Computed values

At the PBE level, Y3TaO7 (Cmcm) (-1% biaxial strain in the (001) plane) shows an a of 7.380 Å, a cell parameter along the b axis of 10.44 Å, a lattice parameter c of 7.564 Å, a calculated density of 6.377 g/cm^3, a mean NN distance of 2.096 Å and a shortest Y–neighbor distance in the first coordination shell of 2.190 Å.

According to PBE, W2TiRuO8 (P2/m) has a volume of 11.1 Å3/atom.

According to PET-OMat-S (machine-learned potential), C1 Ge1 Sn2 (Pm) has a VRH shear modulus G of 15.66 GPa and a VRH Young's modulus of 41.39 GPa.

According to SevenNet-0 (machine-learned potential), O6 Sn1 Sr2 Zr1 (I4/m) has a volume of 14.1 Å3/atom.

At the RPBE level, Al1 Cu1 (Pm-3m) shows a volume of 13.8 Å3/atom. In the lab, Al1 Cu1 (C2/m) shows a volume of 14.03 Å³/atom (diffraction).

At the PBEsol level, Al2 As6 In5 N1 (Imm2) shows a calculated density of 5.298 g/cm^3, a mean NN distance of 2.484 Å, an a of 4.119 Å, a cell parameter along the b axis of 4.120 Å, a lattice parameter c of 40.32 Å and an average distance from the N site to its 4 nearest neighbors of 2.283 Å.

According to vdW-DF2, rock-salt AlN has a VRH shear modulus G of 185.7 GPa, a VRH Young's modulus of 435.1 GPa, an elastic stiffness c11 of 341.3 GPa, an elastic stiffness c12 of 160.3 GPa and an elastic stiffness c44 of 299.3 GPa. In the lab, AlN (P63mc) shows a shear modulus of 130 GPa. In the lab, AlN (hexagonal, P63mc) shows a Young's modulus of 308 GPa (ceramic).

According to r2SCAN, Mn2 O8 Se2 Te1 (C2/c) has a net magnetic moment μ of 0.00 μ_B/atom.

According to HSE06, Ag1 O1 (P42/mmc) has a calculated electronic band gap of 0.00 eV. Experiment gives Ag1 O1 (P21/c) a band gap of 1.1 eV (upper end of a quoted experimental range).

At the PBEsol level, Mo1 N3 Zr2 (P-3m1) (-1% equibiaxial strain in (0001)) shows a volume of 11.0 Å3/atom.

According to r2SCAN, a sheet of SnTa2S4Se2 has a density of electronic states g(E) within roughly 0.2 eV on either side of the Fermi level of 0.192 states/eV per atom.

According to rigid-ion Morse (force field), Sn2GeSiO8 (I-4) (-0.8% biaxial strain in the (110) plane) has an energy difference ΔE with respect to the unstrained lattice of 0.903 meV/atom and an average in-plane stress (tensile positive) of -2.119 GPa.